monoclinic Ga3PAsSb (space group Cm) by r2SCAN => V/N 23.7 Å^3/atom
Li4BaN2 (space group I41/amd) by vdW-DF2 => calculated minimum direct band gap 1.026 eV
tetragonal CdInAlTe4 (space group I-4) by r2SCAN => frequency of the lowest Γ-point optical mode (negative values denote imaginary frequencies) 50.02 cm^-1, Tr(κL)/3 at room temperature 3.386 W m-1 K-1, κph(300 K) perpendicular to the c axis 3.065 W m-1 K-1, κL,c(300 K) 4.027 W m-1 K-1, directionally averaged lattice thermal conductivity at room temperature without isotope scattering 3.431 W m-1 K-1
orthorhombic MnAs2 (space group Pnnm) by PBEsol (remark: without LO-TO splitting) => highest-frequency Γ mode without LO–TO splitting 349 cm^-1
tetragonal barium triselenide (space group P-42_1m) by PET-MAD-S 1.6 (machine-learned potential) => V/N 28.8 Å^3/atom [experiment: volume 28.15 Å³/atom (diffraction)]
monoclinic Pd5Ge (space group C2/m), keeping the Ni5Ge lattice by r2SCAN => frequency of the lowest Γ-point optical mode (negative values denote imaginary frequencies) 157.7 cm^-1
monoclinic Sn4Te3Se (space group C2) by r2SCAN => V/N 32.0 Å^3/atom
trigonal TaCo2As2 (space group P-3m1) by r2SCAN => density of states within about 0.2 eV of the Fermi energy 0.591 states/eV per atom
rhombohedral Mg2Hg2ZnSe5 (space group R3m) by r2SCAN (remark: doubtful) => Tr(κL)/3 at room temperature 1.550 W m-1 K-1, κph(300 K) perpendicular to the c axis 1.987 W m-1 K-1, κL,c(300 K) 0.677 W m-1 K-1, directionally averaged lattice thermal conductivity at room temperature without isotope scattering 1.575 W m-1 K-1
rhombohedral Pb3Zn2S2Se3 (space group R3m) by r2SCAN => formation energy from the elements -0.60 eV/atom
tetragonal MgZnO2 (space group P4/nmm) by PBEsol (remark: without LO-TO splitting) => highest-frequency Γ mode without LO–TO splitting 566 cm^-1
orthorhombic Cd2ZnTe3 (space group Cmc2_1) by PET-OMat-S (machine-learned potential) (remark: without LO-TO splitting) => highest-frequency Γ mode without LO–TO splitting 173 cm^-1
chalcopyrite AGSe (space group I-42d) by MACE-MPA-0 (machine-learned potential) => frequency of the lowest Γ-point optical mode (negative values denote imaginary frequencies) 26.84 cm^-1
SnSe2 (space group I-42d), -3% uniaxial strain along [110] by r2SCAN => calculated minimum direct band gap 1.625 eV [experiment: unstrained SnSe2 (P-3m1): smallest direct gap 1.62 eV (optical measurement)]
NbV3Au4Al4 (space group C2/m) by r2SCAN (remark: not the ground state) => density of states within about 0.4 eV of the Fermi energy 0.535 states/eV per atom, near-EF spin polarization 26.07 %, highest Gamma-point phonon wavenumber of the calculated cell 336.5 cm^-1, largest atomic spin magnetic moment 2.534 μ_B, mixing energy relative to NbAuAl and VAuAl in the P63/mmc structure -6.073 meV/atom
In2H2O2SeS (space group Pm) by PBEsol => frequency of the lowest Γ-point optical mode (negative values denote imaginary frequencies) 62.71 cm^-1